Crystal; Space group; System; measured; Theory; Result
Ta2Ba4O9; #164; -; -; HSE06 hybrid DFT; calculated minimum direct band gap 4.95 eV
CeNi2Sn2; P4/nmm; -; -; r2SCAN meta-GGA; total magnetic moment per atom 0.00 μ_B/atom
Cs2Ge2O3; #199; -; -; HSE06 hybrid DFT; calculated minimum direct band gap 2.40 eV
VTi2H6; #164; -; -; GGA-PBE; volume 6.9 A^3/atom
PtZrAs; #189; nonmagnetic calculation; -; r2SCAN+rVV10; volume 17.3 A^3/atom
CuK2Cl3F; #38; -; -; r2SCAN+rVV10; "spin polarisation of the current along its most favourable direction 0.0 %; maximum altermagnetic spin splitting 0.00 eV; average altermagnetic spin splitting 0.000 eV"
CrNiLa2O6; #194; -; -; r2SCAN+rVV10; "maximum local magnetic moment 2.13 μB; magnetization 0.38 T; magnitude of the spin polarisation of the Fermi-level density of states 100 %; energy by which FM order is favored over the best competing order 33.7 meV per magnetic atom"
2H-plumbous iodide; -; -; volume 41.79 Å³/atom (diffraction); r2SCAN+rVV10; volume 42.4 A^3/atom
Pb2NaO4; #227; -; -; r2SCAN meta-GGA; total magnetic moment per atom 0.00 μ_B/atom
CoTeI; #156; -; -; r2SCAN+rVV10; total magnetic moment per atom 0.00 μ_B/atom
BaCo2(PO4)2; R-3; -; volume 12.15 Å³/atom (298 K, diffraction); r2SCAN+U; volume 12.2 A^3/atom
Co6OF11; #38; -; -; derived from the filling of voids (a learned potential's choice of filling); specific capacity Q at full Li insertion 46 mAh/g
YLiTe2; #122; -; -; HSEsol; "calculated minimum direct band gap 3.09 eV; density 4.06 g/cm³; energy above the convex hull of competing phases 266 meV per atom"
K2RuO4; Pnma; -; -; r2SCAN+rVV10; "maximum local magnetic moment 0.79 μB; magnetization 0.00 T; energy by which FM order is favored over the best competing order -6 meV per magnetic atom"
Fe3Nb2TiC; #141; -; -; r2SCAN meta-GGA; volume 13.3 A^3/atom
TiK3F6; #14; -; -; r2SCAN+U; volume 16.8 A^3/atom
Al2Ce3Si4; #38; -; -; GGA-PBE; total magnetic moment per atom 0.26 μ_B/atom
AlBaBO4; #173; -; -; r2SCAN meta-GGA; total magnetic moment per atom 0.00 μ_B/atom
Na2PdC2; P-3m1; -; -; HSEsol; volume 17.8 A^3/atom
Ga7Ni3; #229; -; -; GGA-PBE; volume 15.2 A^3/atom
BeCs2SiO4; #44; -; -; r2SCAN+rVV10; volume 17.6 A^3/atom
Al3FeZr2; #53; -; -; GGA-PBE; volume 16.8 A^3/atom
MnZrI6; P-31c; -; -; r2SCAN+U+rVV10; total magnetic moment per atom 0.00 μ_B/atom
B4Se3S3; #176; -; -; r2SCAN+rVV10; total magnetic moment per atom 0.00 μ_B/atom